compound, space group, case, theory, remark, result, experimental value
3R-S2W, -, [11-20]–[1-100] shear strain: +1.2%, HSE06+D3, -, computed energy gap 1.71 eV, "unstrained S2W (3R, R3m): optical gap = 2.07 eV"
In2MgSe2Te2, P1, -, GGA-PBEsol, -, lowest optical phonon frequency at Γ (imaginary shown as negative) 53.59 1/cm, -
OPbS, P21212, -, GGA-PBEsol, -, heat of formation -0.52 eV atom⁻¹, -
GaInO3, Cmc21, -, PET-MAD-S 1.6+D3(BJ) (machine-learned potential), without LO-TO splitting, highest phonon wavenumber at q = 0 (without LO–TO splitting) 724 1/cm, -
Ga2Al3N5, R3m, -, revPBE0, -, computed energy gap 4.96 eV, "Al0.6Ga0.4N (alloy, wurtzite, P63mc): band gap = 4.72 eV (film, 295 K, optical transmission)"
CaSnZn, P63/mmc, -, r²SCAN, -, density 4.948 g/cm3; avg. NN distance rNN 2.868 angstrom; length of lattice vector a 4.539 angstrom; length of lattice vector c 8.432 angstrom; average of the 12 shortest interatomic distances from the Ca site 3.363 angstrom, -
TaNb3V4Al4, Pmm2, "+1% biaxial strain in the (001) plane, other dimensions held", PET-MAD-S 1.6 (machine-learned potential), -, lowest optical phonon frequency at Γ (imaginary shown as negative) 79.75 1/cm, -
AlGaTe3, P21/m, -, rVV10, -, average electron effective mass 0.29 m₀, -
AlB2-type ScB2, P6/mmm, -, HSE06, -, electronic DOS in a window of about ±0.4 eV centered on the Fermi energy 0.224 states/eV per atom, -
CN2Ti3, Cm, -, GGA-PBEsol, without LO-TO splitting, highest phonon wavenumber at q = 0 (without LO–TO splitting) 614 1/cm, -
AlAuMg2Te4, I-42m, -, r²SCAN+D3(BJ), doubtful: it includes the strain energy of another functional's geometry, heat of formation -0.66 eV atom⁻¹, -
Ac3LuO4Se2, Cm, -, r²SCAN, -, heat of formation -3.29 eV atom⁻¹, -
AsCoLa, I41md, -, HSE06, -, bulk elastic modulus 86 GPa, -
RuCu, P4/nmm, -, r²SCAN+SOC, -, electronic DOS in a window of about ±0.2 eV centered on the Fermi energy 0.819 states/eV per atom; mean Fermi speed 4.437 10⁵ m/s, -
CoCu2InSe4, I-42m, -, HSE12, -, volume per atom 23.1 Å³ per atom, -
ordered Mg0.8Zn0.2Se, R3m, +3% [1-100] uniaxial strain, HSE06, -, computed energy gap 2.84 eV, -